Computed values

SCAN predicts that trigonal Sn3Cd3SSe5 (space group P3m1) has a calculated smallest direct gap of 0.967 eV.
Experimentally, GaTe0.5Se0.5 (alloy, monoclinic, C2/m) has a band gap of 1.8 eV (nanostructure, photoluminescence). r2SCAN+D3(BJ) gives hexagonal ordered GaTe0.5Se0.5 (space group P6_3mc) (+0.8% biaxial strain in the (0001) plane) a calculated smallest direct gap of 0.778 eV.